First-principles data

CuAu-ordered Ga2AsSb (space group P-4m2), under biaxial strain of +1% in the (001) plane; PBE+D3(BJ) (remark: without LO-TO splitting); highest phonon wavenumber at q = 0 (without LO–TO splitting): 247 1/cm
zinc-blende cadmium(II) selenide; PBEsol; G_VRH: 15.33 GPa; E_VRH: 41.88 GPa; C11: 63.64 GPa; C12: 46.20 GPa; C44: 22.37 GPa [observed: CdSe (F-43m): Young's modulus 53 GPa (film, on GaSb (211)B substrate, nanoindentation); CdSe (P63mc): shear modulus 15.29 GPa (polycrystal, 295 K, from pulse-echo speeds of sound)]
tetragonal MnCoPt (space group I4mm); PBEsol (remark: doubtful); average nearest-neighbour interatomic distance: 2.467 angstrom; a-axis length: 2.922 angstrom; c lattice constant: 8.851 angstrom; ⟨d⟩ from the Pt site to its 10 NNs: 2.655 angstrom
hexagonal Zr3Cu4Ge2 (space group P-62m), uniaxial [1-100] strain of +2%; PW91; DOS near E_F (about ±0.2 eV): 0.386 states/eV per atom
TaMoN2 (space group P-6m2); PBEsol; atomic volume: 10.3 Å³ per atom
monoclinic AsGaY2N4 (space group Pm); PBEsol; ⟨d⟩ from the Y site to its 4 NNs: 2.260 angstrom
orthorhombic W3MoSe8 (space group Pmm2), under biaxial strain of -1.5% in the (010) plane; GFN1-xTB (tight binding); m_e*: 0.58 mₑ
tetragonal MgCdTe2 (space group I-42d); PBE; calculated minimum direct band gap: 1.607 eV
GeY2S4 (space group I-4m2); PBE; harmonic mean of the directional hole effective masses: 0.530 mₑ
HfNbTi2O8 (space group Cmm2); PBE+U; max. atomic spin moment m_s: 0.599 μ_B
monoclinic Cu3Zn2Al5 (space group Cm), uniaxial [001] strain of +2.4%; PBEsol+D3(BJ); DOS near E_F (about ±0.2 eV): 0.291 states/eV per atom
rhombohedral Hf2Ta3C5 (space group R-3m), +2% (0001) biaxial strain, out-of-plane dimension fixed; PBEsol; average nearest-neighbour interatomic distance: 2.269 angstrom; minimum first-shell distance around Ta: 2.255 angstrom; longest Ta–X distance (X = first-shell neighbor): 2.262 angstrom